DFT results

Q: What does DFT-PBEsol give for w-BN (uniaxially strained by +3% along [0001])?
A: The cell volume per atom is 6 Å^3/atom.
In the lab, unstrained BN (F-43m) shows a volume of 5.91 Å³/atom (diffraction).

Task: estimate the DFT (r2SCAN) result for Si<sub>7</sub>C (C2/m, monoclinic).
Answer: cell volume per atom 17 Å^3/atom

Task: estimate the SevenNet-0 (machine-learned potential) result for TaNb3W4Mo4 (Cm) (-1.5% uniaxial strain along [100]).
Answer: cell volume per atom 17 Å^3/atom

Task: estimate the MACE-MPA-0 (machine-learned potential) result for cubic perovskite PbTiO<sub>3</sub> (Pm-3m starting model).
Answer: cell volume per atom 13 Å^3/atom
Experiment gives PbTiO3 (P4mm) a volume of 12.68 Å³/atom (298 K, diffraction).

Q: What does DFT-PBE give for Mn<sub>2</sub>Fe<sub>3</sub>PdNi<sub>4</sub> (P4mm, tetragonal) (uniaxially strained by +1% along [110])?
A: The cell volume per atom is 12 Å^3/atom.

Q: What does MACE-MPA-0 (machine-learned potential) give for SrCuOS (Cmcm, orthorhombic)?
A: The cell volume per atom is 19 Å^3/atom.

Q: What does DFT-PBEsol give for Hf<sub>2</sub>VRh (P4/mmm, tetragonal)?
A: The cell volume per atom is 17 Å^3/atom.

Q: What does GFN1-xTB (tight binding) give for ScGa3N4 (Pm-3m)?
A: The cell volume per atom is 10 Å^3/atom.

Task: estimate the PBEsol+D3(BJ) result for MgAl<sub>2</sub>SiO<sub>6</sub> (P-3m1, trigonal) ((0001) in-plane biaxial strain of +3%).
Answer: cell volume per atom 10 Å^3/atom

Task: estimate the DFT (r2SCAN) result for TaWC<sub>2</sub> (Pmm2, orthorhombic) ((001) in-plane biaxial strain of +2%).
Answer: cell volume per atom 11 Å^3/atom

Task: estimate the DFT-PBEsol result for PdFeTe<sub>2</sub>Se<sub>2</sub> (P2/m, monoclinic).
Answer: cell volume per atom 21 Å^3/atom

Q: What does MACE-MPA-0 (machine-learned potential) give for Nb<sub>2</sub>GeAs (P6<sub>3</sub>/mmc, hexagonal) (remark: doubtful: it relaxed to a cell whose proportions differ from the given one's by over 8%)?
A: The cell volume per atom is 18 Å^3/atom.